DFT results

crystal  space group  case  observed  functional  remark  maximum zone-center phonon frequency (no LO-TO splitting) [cm^-1]
AcSCl  F-43m  (111) plane strained biaxially by -1%  -  DFT-r2SCAN  without LO-TO splitting  225
CoV3Hf2  R-3m  -  -  SevenNet-0 (machine-learned potential)  without LO-TO splitting  245
Ti3Se2  I4/mmm  -  -  r2SCAN+rVV10  without LO-TO splitting  332
δ′-NbN  P63/mmc  +1.6% uniaxial strain along [0001]  -  SevenNet-l3i5 (machine-learned potential)  without LO-TO splitting  655
Ga6P2As3Sb  P-4m2  (001) biaxial strain, ε_∥ = +3%, ε_⊥ = 0  -  DFT-r2SCAN  without LO-TO splitting  336
Al3Co4W  I4/mmm  same cell size and shape as WRu4Al3  -  SevenNet-l3i5 (machine-learned potential)  without LO-TO splitting  241
SrMg3Ag2  P6/mmm  -  -  DFT-PBEsol  without LO-TO splitting  333
Sc4GaAlN6  Amm2  -  -  DFT-PBEsol  without LO-TO splitting  632
211 MAX phase vanadium aluminium carbide  -  +4.5% strain applied along the [1-100] axis  -  PET-MAD-S 1.6 (machine-learned potential)  without LO-TO splitting  698
Al3InN2Sb2  Cm  -  -  DFT-PBEsol  without LO-TO splitting  804
rhombohedral BaTiO3  R3m  +3% biaxial strain in the (10-10) plane  unstrained BaTiO3 (R3m): highest zone-centre phonon = 522 cm⁻¹ (single crystal, Raman scattering)  DFT-r2SCAN  without LO-TO splitting  574
Nb3TaC2P2  P3m1  -  -  PET-MAD-S 1.6 (machine-learned potential)  without LO-TO splitting  559
Sn2InNi3  P6/mmm  (0001) biaxial strain, ε_∥ = +3%, ε_⊥ = 0  -  PET-OMat-S (machine-learned potential)  without LO-TO splitting  225
AlRbPH  P63mc  (0001) plane strained biaxially by +3%  -  B3LYP+SOC  without LO-TO splitting  1679
In5N3P2  R-3m  -  -  DFT-r2SCAN  without LO-TO splitting  451
WMoNaCs3O8  P3m1  (0001) biaxial strain, ε_∥ = +1%, ε_⊥ = 0  -  DFT-PBEsol  without LO-TO splitting  923
SrPt2Hg3  P6/mmm  +2.25% shear strain between [0001] and [11-20]  -  MACE-MPA-0 (machine-learned potential)  without LO-TO splitting  148
Rh2CdSn3  Fmmm  -  -  DFT-HSE06  without LO-TO splitting  225
Au4PtBa  Cmmm  external pressure of 2 GPa  -  DFT-HSE06  without LO-TO splitting  175
TaPt2Cu  Pmmm  -  -  DFT-r2SCAN  without LO-TO splitting  189
CrLa2CaO6  R-3  -  -  DFT-r2SCAN  doubtful: the run may have ended in a false, metastable or unconverged electronic or spin state; without LO-TO splitting  690
Al2PAs  P3m1  -  -  DFT-PBEsol  without LO-TO splitting  455
Hg3SeTe2  Pmm2  -  -  DFT-r2SCAN  without LO-TO splitting  162
Sr2BaPbTe4  P2/m  -  -  DFT-PBEsol  without LO-TO splitting  137
Sn3Pt3ScLu2Li3  Imm2  same cell size and shape as Li3Lu2ScPt3Ge3  -  PET-OMAD-S (machine-learned potential)  without LO-TO splitting  404
CdAg2SiTe4  I-42m  same cell size and shape as Ag2CdGeTe4  -  PET-MAD-S 1.6+D3(BJ) (machine-learned potential)  without LO-TO splitting  337
V2MgCl6  C2/m  -  -  r2SCAN+D3(BJ)  not the ground state; without LO-TO splitting  331
K4SeSO6  P3m1  (0001) plane strained biaxially by -3%  -  r2SCAN+D3(BJ)  without LO-TO splitting  982
ordered Mo0.25W0.75  Immm  (010) plane strained biaxially by -1%  -  DFT-PBEsol  without LO-TO splitting  260
calcium zirconium trioxide  R-3c  -  -  MACE-MPA-0 (machine-learned potential)  without LO-TO splitting  741
zinc titanium nitride  P3m1  -  -  DFT-PBEsol  without LO-TO splitting  700
Na2BaS2  P-3m1  -  -  PET-MAD-S 1.6 (machine-learned potential)  without LO-TO splitting  232